DFT results

At the DFT (r2SCAN) level, CoCu8 (I4/mmm) shows a heat of formation of 0.05 eV/atom.

At the optB86b-vdW level, HfMo2SiC4 (P3m1) shows a heat of formation of 0.08 eV/atom.

According to SCAN+rVV10, BaGa2Si2 (P-3m1) (remark: doubtful: it includes the strain energy of another functional's geometry) has a heat of formation of -0.23 eV/atom.

At the DFT-PBEsol level, Fr2CsI3Cl6 (C2/m) shows a heat of formation of -1.25 eV/atom.

According to DFT (LDA), Y3InSc4Te4 (I4mm) (remark: doubtful: it includes the strain energy of another functional's geometry) has a heat of formation of -0.80 eV/atom.

At the DFT (r2SCAN) level, TiMoRu3Co3 (P-4m2) shows a heat of formation of -0.03 eV/atom.

At the r2SCAN+D3(BJ) level, ScTaO4 (P21/c) shows a heat of formation of -3.48 eV/atom.

According to MACE-MPA-0 (machine-learned potential), Y2O (P63mc) has a heat of formation of -1.88 eV/atom.

According to r2SCAN+D4, CsAuS (Cmcm) (remark: doubtful: it includes the strain energy of another functional's geometry) has a heat of formation of -0.92 eV/atom.

At the DFT (r2SCAN) level, Cd2ScPd2 (C2/m) shows a heat of formation of -0.58 eV/atom.

According to DFT-PBEsol, Zr4AsC2S (P-6m2) has a heat of formation of -1.29 eV/atom.

According to DFT (LDA), HgZn2Te3 (C2221) (remark: doubtful: it includes the strain energy of another functional's geometry) has a heat of formation of -0.17 eV/atom.

At the DFT (r2SCAN) level, ZrMoN (P4/nmm) shows a heat of formation of -1.28 eV/atom.

According to DFT-PBEsol, TiNbAu (P-3m1) has a heat of formation of -0.28 eV/atom.

According to AM05, HfCoGe2Si2 (R3m) has a heat of formation of -0.39 eV/atom.

At the DFT (r2SCAN) level, Ca2Zn5O7 (R3m) shows a heat of formation of -1.94 eV/atom.

According to hybrid DFT (HSE06), CaNiCN (P4/nmm) (remark: doubtful: it includes the strain energy of another functional's geometry) has a heat of formation of -0.44 eV/atom.

According to hybrid DFT (HSE06), AgCuZnGeS4 (I-4) has a heat of formation of -0.52 eV/atom.

According to DFT (LDA), Mn5Ni (P-62m) (remark: doubtful: it includes the strain energy of another functional's geometry) has a heat of formation of -0.05 eV/atom.

According to rev-vdW-DF2, ZnSnS2 (Pmc21) has a heat of formation of -0.58 eV/atom.

At the LAK level, Mg2TiRh4In (P4/mmm) shows a heat of formation of -0.73 eV/atom.

According to PET-OMAD-S (machine-learned potential), MgTi3N (Pm-3m) has a heat of formation of -0.82 eV/atom.

At the DFT (r2SCAN) level, Ni4MnGe3 (Im-3m) (remark: not the ground state) shows a heat of formation of -0.13 eV/atom.

According to optB88-vdW, CsCl-type PdCu has a heat of formation of -0.11 eV/atom. In experiments on it, the formation enthalpy is -25.3 kJ/mol.

At the rSCAN level, Ag2ScSn (P4/mmm) shows a heat of formation of -0.29 eV/atom.

At the DFT (r2SCAN) level, YAg4Al (F-43m) shows a heat of formation of -0.16 eV/atom.

At the DFT-PBEsol level, TiRh4Zn2Ge (P4/mmm) shows a heat of formation of -0.68 eV/atom.

According to optB88-vdW, RhCuAl2 (Fm-3m) has a heat of formation of -0.59 eV/atom.

At the hybrid DFT (HSE06) level, Sr2AgZn (Amm2) shows a heat of formation of -0.22 eV/atom.

At the hybrid DFT (HSE06) level, MgZr3Pt2PdAl2 (Amm2) shows a heat of formation of -1.00 eV/atom.

According to DFT (r2SCAN), MgRuCuSn (F-43m) has a heat of formation of -0.05 eV/atom.

At the DFT-PBEsol level, HfPb2GeO8 (Cmm2) shows a heat of formation of -1.70 eV/atom.